{"formula": "SnTiPbSrO6", "sg": "Pmm2, no. 25", "case": "on the lattice of BaSrTiSnO6", "xc": "HSE06", "theoretical smallest direct gap [eV]": 4.121}
{"formula": "BaSrZr2O6", "sg": "Amm2", "case": "+1.5% shear strain between [010] and [001]", "xc": "PBEsol", "remark": "doubtful", "hole mass (harmonic mean over directions) [m_e]": 1.432}
{"formula": "AgCrSe2", "sg": "R3m", "case": "+3% biaxial strain in the (11-20) plane, other dimensions held", "xc": "PBE", "net moment [μB per atom]": 0.75, "lab value": "unstrained AgCrSe2 (hexagonal delafossite-type, polar R3m): saturation moment per atom = 0.7 μB (single crystal, in a saturating field, pulsed-field magnetization)"}
{"formula": "Zn4S2SeTe", "sg": "P3m1, no. 156", "xc": "SevenNet-0+D3(BJ) (machine-learned potential)", "elastic constant C44 [GPa]": 16.11, "Poisson's ratio (Hill average)": 0.366, "longitudinal speed of sound in a polycrystal [km/s]": 4.306, "transverse speed of sound in a polycrystal [km/s]": 1.982, "elastic Debye temperature [K]": 235.9}
{"formula": "Pt2HfSe6", "sg": "P-3m1, no. 164", "case": "+0.5% uniaxial strain along [1-100]", "xc": "LDA", "density of states within about 0.2 eV of the Fermi level [states/eV per atom]": 0.145}
{"formula": "SnZnPd2La2", "sg": "Pc, no. 7", "xc": "PET-OMAD-S (machine-learned potential)", "energy of formation [eV per atom]": -0.79}
{"formula": "Ta3WSi4", "sg": "Pmm2, no. 25", "xc": "PET-MAD-S 1.6 (machine-learned potential)", "remark": "doubtful: it relaxed to a cell whose proportions differ from the given one's by over 8%", "bulk modulus [GPa]": 185}
{"formula": "Fe2Pt3Pd3", "sg": "P4mm", "case": "-1.5% biaxial strain in the (001) plane", "xc": "PET-OMat-S (machine-learned potential)", "energy relative to the unstrained cell [meV/atom]": 4.651, "mean in-plane stress, positive in tension [GPa]": -3.424}
{"formula": "Ag2AuCo", "sg": "Pmm2, no. 25", "case": "spins alternating (100) planes", "xc": "LDA", "net moment [μB per atom]": 0.00}
{"formula": "Fe6ZrGe6", "sg": "P6/mmm, no. 191", "case": "no spin", "xc": "PBE", "lattice constant a [Å]": 5.059, "lattice constant c [Å]": 7.828, "density [g/cm³]": 8.252, "mean distance to the nearest neighbour [Å]": 2.461, "lab value": "Fe6ZrGe6 (P6/mmm): a = 5.041, c = 8.027 Å (2 K, powder neutron diffraction)"}
{"formula": "MgZn2O3", "sg": "I-4m2", "case": "-0.5% biaxial strain in the (100) plane", "xc": "rigid-ion Morse (force field)", "energy relative to the unstrained cell [meV/atom]": 0.383, "mean in-plane stress, positive in tension [GPa]": -1.033}
{"formula": "PtAuSn2", "sg": "P-3m1", "xc": "PBE", "density of states within about 0.2 eV of the Fermi level [states/eV per atom]": 0.470, "mean Fermi velocity [10⁵ m/s]": 7.280}